DFT results

Within r2SCAN+U, Ni2NaKO4 [#12] is found to have a max. atomic moment of 1.01 μB, a magnetization of 0.00 T and an energy advantage of parallel spin alignment over the best alternative arrangement of -5 meV per magnetic atom.

Within r2SCAN+D4, Ag3PS3 [#160] is found to have an E_form of -0.15 eV atom⁻¹.

Within PBE, Cu4Zr3Ge2 [#189] is found to have an E_form of -0.50 eV atom⁻¹.

CaNa2H4 [#65] was studied in r2SCAN, where its total magnetic moment per atom equals 0.00 μB per atom.

Sn3Pt3Hf2Lu [#119] was studied in PBE, where its total magnetic moment per atom equals 0.00 μB per atom.

MoLi2S4 [#121] was studied in evGW0, where its theoretical band gap equals 3.12 eV.

Within r2SCAN+rVV10, Mn3C4Sb [#12] is found to have an average volume per atom of 14.8 Å^3/atom.

Within r2SCAN, InY2 [#194] is found to have an E_form of -0.49 eV atom⁻¹.

CuLa2Br [#166] (spin-unpolarized) was studied in r2SCAN, where its average volume per atom equals 29.4 Å^3/atom.

Within r2SCAN+rVV10, InCdRb3Cl6 [#167] is found to have an E_form of -1.85 eV atom⁻¹.

CuPtPd2 [#129] was studied in r2SCAN (remark: the magnetic order is undecided), where its max. atomic moment equals 0.19 μB, its magnetization equals 0.11 T, its abs((N_↑ − N_↓)/(N_↑ + N_↓)) at EF equals 33 % and its energy advantage of parallel spin alignment over the best alternative arrangement equals 0.9 meV per magnetic atom.

IrTmGe2 [#71] was studied in r2SCAN, where its average volume per atom equals 18.5 Å^3/atom.

Within r2SCAN, RuCoBa2O6 [#12] is found to have an E_form of -2.10 eV atom⁻¹.

AlSm3C [#221] was studied in the free ion's multiplets, where its free-ion μ_eff of the f ion at 300 K equals 1.6 μB.

CaCs2F4 [#139] was studied in r2SCAN0, where its total magnetic moment per atom equals 0.00 μB per atom.

Within PBEsol, Zn2Li5Cs2Cl11 [#146] (compare: mixture) is found to have a volume V from the PBE functional revised for solids (PBEsol) of 26.80 Å^3/atom and an energy of formation ΔEf (GGA-PBEsol) of -1.703 eV atom⁻¹.

Within r2SCAN, Ca3MnS4 [Cmmm] is found to have a mass density of 2.91 g/cm^3, a decomposition energy ΔEd (compound minus competing phases) of 54 meV/atom and an atomization energy per atom of 4.73 eV atom⁻¹.

Within r2SCAN, Cr5CuS8 [#8] is found to have a theoretical band gap of 0.62 eV.

Within PBE force theorem, mean field, Co4MnY [#191] (transition: Curie) is found to have a mean-field TC from force-theorem exchange parameters of 1324 K.

PbNdSb3 [#39] was studied in r2SCAN+rVV10, where its average volume per atom equals 30.2 Å^3/atom.

Lu3RhPd2Sn3 [P-62m] was studied in r2SCAN, where its total magnetic moment per atom equals 0.00 μB per atom.

Within r2SCAN, YCu2C2 [I4/mmm] is found to have an E_form of 0.13 eV atom⁻¹.

ordered Cs0.5Li0.5F [#227] was studied in HSE06, where its theoretical min. direct gap equals 7.97 eV.

Ni2LaSb2 [#139] was studied in r2SCAN, where its theoretical band gap equals 0.00 eV.

Within PBE, Pd5As [C2/m] is found to have a total magnetic moment per atom of 0.00 μB per atom.

Within a Pourbaix diagram (r2SCAN+rVV10, with tabulated energies of ions and oxides), 2H epsilon-gallium selenide is found to have a maximum fraction of atoms other than O and H dissolved or released as gas at pH 1 between −0.7 and 0.7 V of 100 %, a Pilling–Bedworth ratio for the O-containing solids formed at the material's least stable point from −0.7 to 0.7 V at pH 1 of 0.0 and a max. ΔG_pbx (pH 1, −0.7 to 0.7 V) of 1.36 eV atom⁻¹.

Rh2LiB2 [#70] was studied in PBE, where its average volume per atom equals 13.7 Å^3/atom.

HfLuRbO4 [#26] (compare: mixture) was studied in PBEsol, where its volume V from the PBE functional revised for solids (PBEsol) equals 14.10 Å^3/atom and its energy of formation ΔEf (GGA-PBEsol) equals -3.113 eV atom⁻¹.

Within r2SCAN, europium orthotantalate (EuTaO4) [#141] (remark: the magnetic order is undecided) is found to have a total magnetic moment per atom of 1.00 μB per atom.

Within PBEsol, HfTh2ZnP2N8 [#5] is found to have a mass density of 8.36 g/cm^3.

Within r2SCAN+rVV10, BaCaTe2 [I41/amd] is found to have a theoretical band gap of 1.92 eV.

glaserite-type thallium molybdate was studied in r2SCAN, where its mass density equals 6.83 g/cm^3, its decomposition energy ΔEd (compound minus competing phases) equals 9 meV/atom and its atomization energy per atom equals 4.69 eV atom⁻¹.